rev-vdW-DF2 predicts that ZnSnCaO$_3$ in No. 99 (P = 2 GPa) has a unit cell dimension a of 3.923 Å, a unit-cell parameter c of 11.54 Å, a calculated density of 5.093 g/cm3, a mean distance to the closest neighbouring atom of 2.126 Å, a shortest Ca–neighbor distance in the first coordination shell of 2.266 Å and a longest Ca–X distance (X = first-shell neighbor) of 2.269 Å.

Experiment gives Ge2N2O (Cmc21) a = 9.312, b = 5.755, c = 5.105 Å (diffraction, on the paper's own axes). PBE gives Ge$_2$N$_2$O in No. 36 a unit cell dimension a of 9.460 Å, a b-axis length of 5.849 Å, a unit-cell parameter c of 5.193 Å, a calculated density of 4.375 g/cm3, a mean distance to the closest neighbouring atom of 1.816 Å and a shortest O–neighbor distance in the first coordination shell of 1.793 Å.

PBEsol gives TaBiSr$_2$O$_6$ in No. 38 (P = 3 GPa) a unit cell dimension a of 8.076 Å, a b-axis length of 6.198 Å, a calculated density of 7.054 g/cm3, a mean distance to the closest neighbouring atom of 2.077 Å, a shortest Bi–neighbor distance in the first coordination shell of 2.201 Å and a relative change in volume ΔV/V$_0$ of -6.000 %.

In experiments on BiAsO4 (P21/c), b = 7.159 Å (on the paper's own axes) and the density is 7.14 g/cm³ (monoclinic, 298 K). PBEsol gives bismuth(III) arsenate in No. 14 a unit cell dimension a of 6.754 Å, a b-axis length of 7.178 Å, a unit-cell parameter c of 8.302 Å, a calculated density of 7.157 g/cm3, a mean distance to the closest neighbouring atom of 1.820 Å and a β angle of the conventional unit cell of 126.6 degrees.

PBE predicts that SnGe$_2$SiO$_8$ in No. 47 has a unit cell dimension a of 2.945 Å, a b-axis length of 6.338 Å, a unit-cell parameter c of 6.456 Å, a calculated density of 5.789 g/cm3, a mean distance to the closest neighbouring atom of 1.879 Å and a shortest Si–neighbor distance in the first coordination shell of 1.780 Å.

PBE gives AlGaInN$_3$ in No. 9 (ε_[010] = +0.8%, uniaxial) a unit cell dimension a of 9.907 Å, a b-axis length of 5.765 Å, a unit-cell parameter c of 5.320 Å, a calculated density of 5.542 g/cm3, a mean distance to the closest neighbouring atom of 1.964 Å and a shortest Ga–neighbor distance in the first coordination shell of 1.976 Å.

PBE predicts that Ga$_4$NAs$_3$ in No. 65 (P = 8 GPa) has a unit cell dimension a of 7.413 Å, a b-axis length of 10.01 Å, a unit-cell parameter c of 3.420 Å, a calculated density of 6.773 g/cm3, a mean distance to the closest neighbouring atom of 2.400 Å and a shortest Ga–neighbor distance in the first coordination shell of 2.269 Å.

r2SCAN predicts that Zn2SeTe in P3m1 (-1.2% uniaxial strain along [0001]) has a unit cell dimension a of 4.172 Å, a unit-cell parameter c of 20.26 Å, a calculated density of 5.502 g/cm3, a mean distance to the closest neighbouring atom of 2.506 Å, a shortest Se–neighbor distance in the first coordination shell of 2.442 Å and a longest Se–X distance (X = first-shell neighbor) of 2.515 Å.

r2SCAN gives monoclinic AlGaIn4As6 in Cm (at a pressure of 1 GPa) a unit cell dimension a of 18.31 Å, a b-axis length of 4.190 Å, a unit-cell parameter c of 8.379 Å, a calculated density of 5.335 g/cm3, a mean distance to the closest neighbouring atom of 2.544 Å and a shortest In–neighbor distance in the first coordination shell of 2.609 Å.

PBEsol predicts that YSc7N8 in P4/mmm has a unit cell dimension a of 3.207 Å, a unit-cell parameter c of 18.07 Å, a calculated density of 4.606 g/cm3 and a mean distance to the closest neighbouring atom of 2.218 Å.

PBEsol gives Ti$_2$ZrHfO$_8$ in No. 35 a unit cell dimension a of 6.658 Å, a b-axis length of 6.672 Å, a unit-cell parameter c of 6.174 Å, a calculated density of 5.975 g/cm3 and a mean distance to the closest neighbouring atom of 1.970 Å.

PBE gives InGaAlP3 in P3m1 (-2.25% uniaxial strain along [1-100]) a unit cell dimension a of 3.939 Å, a unit-cell parameter c of 9.846 Å, a calculated density of 3.765 g/cm3, a mean distance to the closest neighbouring atom of 2.400 Å, a shortest P–neighbor distance in the first coordination shell of 2.372 Å and a longest P–X distance (X = first-shell neighbor) of 2.574 Å.